Task: estimate the r2SCAN result for L21 Rh2MnGe.
Answer: largest local moment 3.87 μ_B, magnetization 1.06 T, Fermi-level spin polarization magnitude 83 % and energy of the lowest non-ferromagnetic order relative to the ferromagnetic state 20 meV per magnetic atom
In the lab, it shows a saturation moment per atom of 1.155 μB (saturation magnetisation).

Task: estimate the r2SCAN+U result for AgTiF6 (C2) (remark: the magnetic order is undecided).
Answer: largest local moment 0.52 μ_B, magnetization 0.10 T, Fermi-level spin polarization magnitude 100 % and energy of the lowest non-ferromagnetic order relative to the ferromagnetic state 0.0 meV per magnetic atom